Q: What does EAM (force field) give for Pd2Pt7AuAg (Cm)?
A: The atomic volume is 15.1 Å³ per atom.

Task: estimate the PET-OMat-S (machine-learned potential) result for NZr₆ (No. 162).
Answer: atomic volume 20.7 Å³ per atom

Task: estimate the hybrid DFT (HSE06) result for FrGaS2 (C2/c).
Answer: atomic volume 33.3 Å³ per atom

Task: estimate the SevenNet-l3i5 (machine-learned potential) result for CNbSnV (No. 187).
Answer: atomic volume 14.7 Å³ per atom

Task: estimate the DFT (PBEsol) result for S₃SnZr (No. 62).
Answer: atomic volume 23.0 Å³ per atom
In the lab, it shows a volume of 23.63 Å³/atom (295 K, diffraction).

Q: What does PET-OMat-S (machine-learned potential) give for AgNi₄Sn (No. 216)?
A: The atomic volume is 13.5 Å³ per atom.

Q: What does optPBE-vdW give for BCo (No. 62)?
A: The atomic volume is 7.8 Å³ per atom.
In experiments on it, the volume is 7.86 Å³/atom (diffraction).

Task: estimate the MACE-MPA-0 (machine-learned potential) result for Mg3SSe2 (Cc).
Answer: atomic volume 25.9 Å³ per atom

Task: estimate the DFT (r2SCAN) result for NaCuBrI (P3m1).
Answer: atomic volume 30.9 Å³ per atom

Q: What does PET-OMat-S (machine-learned potential) give for CaPbMo2O8 (I-4)?
A: The atomic volume is 14.5 Å³ per atom.

Q: What does DFT (PBEsol) give for Cu₂Na₂S₄Zr (No. 12)?
A: The atomic volume is 18.0 Å³ per atom.

Q: What does DFT (r2SCAN) give for Hg₃Se₂Te₂Zn (No. 160)?
A: The atomic volume is 30.8 Å³ per atom.

Task: estimate the DFT (PBEsol) result for Ba₄Se₃Te (No. 139).
Answer: atomic volume 37.1 Å³ per atom

Q: What does r2SCAN+rVV10 give for NbS₈Se₂W₄ (No. 8)?
A: The atomic volume is 18.8 Å³ per atom.

Task: estimate the PET-OMat-S+D3(BJ) (machine-learned potential) result for P₄S₅Se (No. 1).
Answer: atomic volume 22.1 Å³ per atom

Task: estimate the SevenNet-0 (machine-learned potential) result for Pt2Ag3 (P42/m).
Answer: atomic volume 17.0 Å³ per atom